Simulation summary

When C6Te2F12 (P2_1/c) is calculated with HSE06, the computed band gap is 2.99 eV.
When Li2ZrN2 (P-3m1) (gap: HSE06, wavelength: 589, thickness: 500) is calculated with an independent-particle absorption spectrum (r2SCAN, shifted to HSE06's gap), the computed blueshift of the optical absorption onset from the electronic band gap is 0.77 eV, the refractive index n (λ = 589 nm) is 2.69 and the birefringence Δn at 589 nm is 0.343.
We ran r2SCAN on Ge3Se4 (C2/m) and found that its average volume per atom is 23.0 Å³/atom.
We ran r2SCAN, of the electrons alone, at long wavelengths on Sn3WO6 (P1) and found that its birefringence is 0.284 and its index of refraction is 2.670.
We ran r2SCAN on the (130) surface of Zr4GaN2 (Cmcm) and found that its surface energy γ is 1.68 J m⁻².
When cubic NiO (gap: G0W0, wavelength: 365, period: 100, width: 30, height: 150) is calculated with r2SCAN with the gap of VASP's G₀W₀@r2SCAN, with independent particles, the refractive index n of the film at 365 nm is 2.87 and the extinction coefficient κ of the film at a wavelength of 365 nm is 0.00.
We ran strained cells' stresses (r2SCAN+rVV10) on Na2PdO2 (Immm) and found that its input longitudinal modulus for the AMSET calculation is 116 GPa.
We ran HSE06 on Ca2GeO4 (P-3m1) and found that its computed Eg (direct) is 5.18 eV.
We ran optB86b-vdW on ZrTe4 (P2_1/m) and found that its average volume per atom is 32.9 Å³/atom.
When Fe6AlB2 (Immm) is calculated with phonons alone in PBEsol, with the spins held in order, at 300 K, the mean free path of conduction electrons at room temperature limited by lattice vibrations alone is 5.3 nm and the electron-phonon resistivity ρe-ph at room temperature is 59.52 μΩ cm.
When Cu2GeTe2Se (Imm2) is calculated with Meep, on r2SCAN+rVV10, the ER of the wire-grid polarizer (WGP) at 365 nm is 23.2 dB and the transmission of the wire grid at 365 nm is 68 %.
When CuSe (Cmcm) is calculated with rev-vdW-DF2, the average volume per atom is 19.9 Å³/atom. Experimentally, CuSe (P63/mmc) has a volume of 19.31 Å³/atom (diffraction).
We ran r2SCAN+U, for one domain at 0 K on Y3FeO6 (Cmc21) and found that its absolute c-axis piezoelectric strain coefficient d33 is 1.0 pC/N.
When 2H beta-GaSe is calculated with AMSET without the carriers' screening of phonons (r2SCAN's bands fitted to HSE06's, with spin-orbit coupling), the relative contribution of polar optical phonons to electron scattering in the pure crystal at 600 K is 89 %, the AMSET peak σS² along the most favourable axis divided by σS² along the least favourable axis at equal n-type doping and 600 K is 1.3, the n-type PF_max at 600 K (AMSET, best axis) is 50.9 μW/(cm K²), the electrical conductivity σ calculated with AMSET for 10¹⁹ cm⁻³ electron doping at 600 K is 70 S/cm and the AMSET-calculated mobility at 600 K for an electron concentration of 10¹⁹ cm⁻³ is 44 cm2/V·s.
We ran HSE06 on Cu2CdGeTeS3 (Cm) and found that its net magnetization is 0.00 μ_B/atom.
We ran r2SCAN on Na2La2TiW2O12 (R-3) (spin-paired calculation) and found that its density ρ is 6.48 g/cc and its cohesive energy (E_coh) is 6.35 eV/atom.
We ran DD-RSH-CAM with spin-orbit coupling on CuSbS3 (R-3) and found that its computed minimum direct energy gap less the fundamental gap with the dielectric-dependent range-separated hybrid DD-RSH-CAM is 0.06 eV.
When ilmenite-type CuVO3 (R-3) is calculated with r2SCAN, the shear modulus G is 38 GPa and the elastic modulus is 106 GPa.
We ran r2SCAN+rVV10 on Cu5As (Cmmm) and found that its principal plasma energy ratio ħω_p,mid/ħω_p,max is 0.94, its solar absorptance of a flat surface is 31 %, its visible light transmittance of a film 10 nm thick is 31 %, its LSPR quality factor −ε′/ε″ (λ = 633 nm) is 0.53, its reflectance R at λ = 633 nm is 61 % and its reflectivity difference ΔR between polarisations at λ = 633 nm is 2 points.
When the (001) surface plane of VWNi6 (P4/mmm) is calculated with r2SCAN, the surface energy γ is 2.83 J m⁻².
When Mg5Pd10Si16 (F-43m) is calculated with r2SCAN, the density ρ is 5.46 g/cc, the decomposition energy (negative if stable) is 3 meV atom⁻¹, the cohesive energy (E_coh) is 4.46 eV/atom and the DOS at EF is 0.20 per eV per atom.
When BaWN3 (P21/c) is calculated with r2SCAN, the largest eigenvalue of κ_lat (r2SCAN, phonon BTE, T = 300 K) is 3.87 W/m·K.
We ran r2SCAN on PbCd6O8 (Fm-3m) and found that its bulk modulus B is 125 GPa.
When LiSrYS3 (C2/m) is calculated with r2SCAN, the average volume per atom is 22.6 Å³/atom.